Simulation summary

With HSE, we obtain for Ag5Cl7 in P-1, triclinic (nonmagnetic calculation) a volume of 24.8 Å³/atom. With r²SCAN, we obtain for SnIr3Li4C in R3, rhombohedral a volume of 13.8 Å³/atom. With r2SCAN+U+rVV10, we obtain for VO2H in P-1, triclinic a volume of 9.1 Å³/atom. With r²SCAN, we obtain for Hf3Sc4O12 in P-1, triclinic a volume of 11.6 Å³/atom. With r2SCAN+rVV10, we obtain for SnCu2S3 in C222, orthorhombic a volume of 19.7 Å³/atom. Experiment gives SnCu2S3 (Cc) a volume of 20.11 Å³/atom (diffraction). Calculations on Pt3K2Ge in Cmcm, orthorhombic with r²SCAN yield a volume of 19.6 Å³/atom. Calculations on LaGeAsO6 in P312, trigonal with r²SCAN yield a volume of 12.3 Å³/atom. With GGA-PBE, we obtain for CeB3 in P2/m, monoclinic a volume of 11.6 Å³/atom. Calculations on LaOsSi in P4/nmm with r²SCAN yield a volume of 21.8 Å³/atom. Calculations on U2Li3Sb3 in P6_3/mcm, hexagonal with GGA-PBE yield a volume of 24.6 Å³/atom. Calculations on Be5ZnN4 in P6_3mc, hexagonal with r²SCAN yield a volume of 7.5 Å³/atom. Calculations on NaRbSiO3 in C2/m, monoclinic with r²SCAN yield a volume of 16.7 Å³/atom. With r²SCAN, we obtain for K2CrSe2 in Immm a volume of 28.2 Å³/atom. With HSEsol, we obtain for PdCs2Cl4 in Immm, orthorhombic a volume of 44.3 Å³/atom. Experiment gives PdCs2Cl4 (P4/mmm) a volume of 36.76 Å³/atom (diffraction). Calculations on V2Ta7O9 in C2, monoclinic with GGA-PBE yield a volume of 12.2 Å³/atom. With GGA-PBE, we obtain for InP3 in R-3m, rhombohedral a volume of 20.8 Å³/atom. Measurements on it find a volume of 19.79 Å³/atom (diffraction). Calculations on WZrCu6S8 in F-43m, cubic with r²SCAN yield a volume of 20.8 Å³/atom. Calculations on PbTlI3 in Cmcm, orthorhombic with r2SCAN+rVV10 yield a volume of 40.6 Å³/atom. When it is measured, the volume is 40.81 Å³/atom (diffraction). Calculations on Ba4InNbO8 in P4/nmm with r²SCAN yield a volume of 16.6 Å³/atom. Calculations on Pd3NaB in P6/mmm, hexagonal with r²SCAN yield a volume of 14.7 Å³/atom. With r2SCAN+U, we obtain for UNiCa2O6 in R3, rhombohedral a volume of 13.0 Å³/atom. With r2SCAN+U, we obtain for Ni2CdO3 in P-3m1, trigonal a volume of 10.4 Å³/atom. With r²SCAN, we obtain for Au2Cs3F9 in C2/m, monoclinic a volume of 20.4 Å³/atom. Calculations on Na2FeOS in P4/mmm with r²SCAN yield a volume of 15.2 Å³/atom. Calculations on Zr2NiAl3 in P63/mmc with r²SCAN yield a volume of 16.6 Å³/atom. Calculations on Heusler SnAg2Li with r²SCAN yield a volume of 18.1 Å³/atom. Measurements on it find a volume of 17.90 Å³/atom (293 K, diffraction). Calculations on Mg3N2 in R-3c, rhombohedral with GGA-PBE yield a volume of 12.3 Å³/atom. With r²SCAN, we obtain for GaIrNbLi in F-43m, cubic a volume of 14.4 Å³/atom. With r2SCAN+rVV10, we obtain for Rb2Si2O5 in P2_1/c, monoclinic a volume of 17.0 Å³/atom. With r²SCAN, we obtain for CoRhPd2Sn4 in Pm a volume of 18.7 Å³/atom. With r²SCAN, we obtain for Ti2FeRbO6 in P2/m, monoclinic a volume of 13.9 Å³/atom. With HSE, we obtain for Al2Se3 in Cmc2_1, orthorhombic a volume of 24.9 Å³/atom. As measured, Al2Se3 (Cc) has a volume of 24.63 Å³/atom (diffraction).